DFT results

Q: What does TASK give for ordered Mg<sub>0.5</sub>Cd<sub>0.5</sub>S in R-3m, no. 166 (under biaxial strain of +1.5% in the (0001) plane, other dimensions fixed) (remark: doubtful)?
A: The hole effective mass (harmonic mean over directions) is 0.737 mₑ.

Q: What does WC give for skutterudite cobalt triphosphide (remark: doubtful: it includes the strain energy of another functional's geometry)?
A: The formation enthalpy is -0.61 eV per atom.
Measurements on it find a formation enthalpy of -204.7 kJ/mol (298 K, relative to white phosphorus).

Task: estimate the DFT-PBEsol result for YGaO<sub>3</sub> in R-3, no. 148 (R-3 ordering, 43% unlike pairs).
Answer: largest normal-mode wavenumber at the simulation cell's Brillouin-zone center 639.8 cm⁻¹ and ΔE relative to the R32 ordered structure (71% unlike pairs) 31.88 meV per atom

Task: estimate the PET-OMat-S+D3(BJ) (machine-learned potential) result for anhydrous lithium hydroxide (LiOH) in P4/nmm, no. 129 (+2% (001) biaxial strain).
Answer: strain energy per atom 1.762 meV per atom and average in-plane stress (tensile positive) 1.442 GPa

Task: estimate the DFT-PBE result for CuTaO<sub>3</sub> in R-3c, no. 167 (remark: doubtful).
Answer: hole effective mass (harmonic mean over directions) 2.385 mₑ

Task: estimate the PBE+D3(BJ) result for In3GaSe3S in P3m1 (+2.4% biaxial strain in the (0001) plane, other dimensions held).
Answer: strain energy per atom 7.917 meV per atom and average in-plane stress (tensile positive) 2.030 GPa

Task: estimate the PBE+D3(BJ) result for SnSSe in Cm, no. 8 (+1% [010] uniaxial strain).
Answer: longest Sn bond length in the first coordination shell 2.722 Å

Q: What does RPBE give for Ti<sub>2</sub>Ru<sub>4</sub>IrAl<sub>3</sub> in P4mm, no. 99 (-2.4% (001) biaxial strain) (remark: doubtful: the k-mesh, or the interpolation on it, may be too coarse)?
A: The density of electronic states g(E) within roughly 0.2 eV on either side of the Fermi level is 0.433 states/eV per atom.

Q: What does TPSS give for potassium palladium(II) chloride (K<sub>2</sub>PdCl<sub>4</sub>) in P4/mmm, no. 123 (remark: doubtful: it includes the strain energy of another functional's geometry)?
A: The formation enthalpy is -1.38 eV per atom.
Experiment gives K2PdCl4 (P4/mmm) a formation enthalpy of -1095 kJ/mol (298 K).

Task: estimate the PBE+SOC result for an ultrathin sheet of HfSn<sub>2</sub>Se<sub>6</sub>.
Answer: E<sub>vac</sub> − E<sub>CBM</sub> 5.67 eV

Task: estimate the PBE+U result for Cs<sub>3</sub>Cr<sub>2</sub>O<sub>2</sub>F<sub>7</sub> in C2/c, no. 15.
Answer: unit cell dimension a 6.422 Å, lattice parameter b 11.11 Å, c-axis length 15.33 Å and conventional-cell β 90.60 deg

Task: estimate the DFT-PBE result for PbSi5N8 in R-3m (-1.5% biaxial strain in the (0001) plane).
Answer: average in-plane stress (tensile positive) -9.634 GPa

Q: What does DFT-PBEsol give for Au<sub>2</sub>CuSn<sub>3</sub> in R-3c, no. 167 (at a pressure of 3 GPa)?
A: The V/N is 20.6 Å^3/atom.

Q: What does MACE-MPA-0 (machine-learned potential) give for SnGe3Si8 in P3m1 (-2.4% biaxial strain in the (0001) plane)?
A: The V/N is 21.5 Å^3/atom.

Q: What does DFT-r2SCAN give for Li3TaO4 in Pmn21?
A: The conduction-band effective mass is 0.70 mₑ.

Task: estimate the DFT-PBEsol result for ThSn<sub>3</sub> in Pm-3m, no. 221 (in the ThRh<sub>3</sub> lattice).
Answer: isotropic shear modulus μ (Hill approximation) 169.0 GPa, polycrystalline Young's modulus (Hill) 445.9 GPa, elastic tensor component C<sub>11</sub> 551.1 GPa, elastic tensor component C<sub>12</sub> 341.8 GPa, elastic tensor component C<sub>44</sub> 233.0 GPa and ν<sub>H</sub> 0.319

Q: What does PET-MAD-S 1.6 (machine-learned potential) give for cubic zinc(II) selenide?
A: The V/N is 22.7 Å^3/atom.
In the lab, it shows a volume of 22.76 Å³/atom (diffraction).

Task: estimate the DFT-PBE result for CeRhCd2In3 in P-4m2 (+3% biaxial strain in the (100) plane).
Answer: density of electronic states g(E) within roughly 0.2 eV on either side of the Fermi level 1.202 states/eV per atom, spin polarization near the Fermi level 57.55 % and maximum site-projected spin moment 0.702 μ_B

Task: estimate the DFT-r2SCAN result for YSc2InN4 in R-3m.
Answer: hole effective mass (harmonic mean over directions) 0.421 mₑ

Task: estimate the DFT-PBEsol result for BaSrNiWO<sub>6</sub> in F-43m, no. 216 (+1.6% [001] uniaxial strain).
Answer: magnetization M 0.20 μB/atom

Task: estimate the DFT-PBEsol result for VZr in Pm-3m, no. 221.
Answer: magnetization M 0.00 μB/atom

Task: estimate the DFT-HSE06 result for NaSbSe<sub>2</sub> in R-3m, no. 166.
Answer: calculated band gap 1.15 eV
Experimentally, NaSbSe2 (Fm-3m) has a band gap of 1.3 eV (298 K, approximate).

Task: estimate the DFT-PBEsol result for Ga<sub>2</sub>ScAlO<sub>6</sub> in P1, no. 1 (+1.5% (100) biaxial strain).
Answer: strain energy per atom 3.108 meV per atom and average in-plane stress (tensile positive) 2.994 GPa

Q: What does DFT (LDA) give for NaGe<sub>5</sub> in P-42<sub>1</sub>m, no. 113?
A: The density of electronic states g(E) within roughly 0.4 eV on either side of the Fermi level is 0.198 states/eV per atom.